triclinic C5H4N2O3S2 in #2, under 4 GPa pressure by r²SCAN+D3(BJ) (remark: doubtful: the cell isn't fully relaxed) -> volume 9.4 Å³ per atom [experiment: C5H4N2O3S2 (P-1) at ambient pressure: volume 11.38 Å³/atom (293 K, diffraction)]